First-principles data

Formula; Space group; System; observed; Method; Remark; Result
InAlPAs; Pmm2; under +1.5% shear between [100] and [001]; -; PBE0; -; calculated direct band gap 2.540 eV
TaWSe4; P-6m2; uniaxially strained by -0.75% along [11-20]; -; rev-vdW-DF2; -; D(E) averaged from about 0.2 eV below to about 0.2 eV above EF 0.419 states/eV per atom
TiZrCu; I4mm; -; -; PW91; -; "D(E) averaged from about 0.2 eV below to about 0.2 eV above EF 0.605 states/eV per atom; average electron speed at the Fermi level 3.492 10⁵ m/s"
IrSi; Pm-3m; -; IrSi (Pnma): volume = 13.99 Å³/atom (diffraction); LDA; -; V/N 13.0 Å³/atom
tetragonal BiFeO3; -; -1.6% isotropic strain within the (001) plane; BiFeO3 (R3c): ordered moment = 3.9 μB (for Fe, give or take 0.2, including the spin that spreads onto neighbouring oxygen, at 5 K, by inelastic neutron scattering, on a single crystal); rev-vdW-DF2; -; "largest on-site spin moment 3.637 μ_B; E_strained − E_unstrained 4.751 meV/atom; mean in-plane stress σ∥ (positive = tensile) -3.546 GPa"
MoFe2Al; Fm-3m; -; -; LDA; -; enthalpy of formation -0.28 eV per atom
1T-MoS2; P-3m1; -; -; non-SCC DFTB+LJ (tight binding); doubtful: it includes the strain energy of another functional's geometry; energy per atom referenced to the R3m structure 362.9 meV/atom
PrCoGa3; C2/m; -; -; PBE; -; V/N 18.7 Å³/atom
BiGeSbTe4; I-4m2; -; -; PBEsol; -; "crystallographic density Dx 6.829 g cm⁻³; avg. NN distance rNN 2.984 Å; a 6.076 Å; cell length c 12.04 Å; Bi-site bond length averaged over the 6 nearest neighbours 3.061 Å"
Ni3Hg2Ga; P4/mmm; -; -; r²SCAN; -; D(E) averaged from about 0.2 eV below to about 0.2 eV above EF 0.523 states/eV per atom
LaYCr2O6; R3; at 5 GPa; -; HSE06; -; calculated bandgap energy 4.49 eV
NbFeSb half-Heusler; -; -; -; PBEsol; -; V/N 17.0 Å³/atom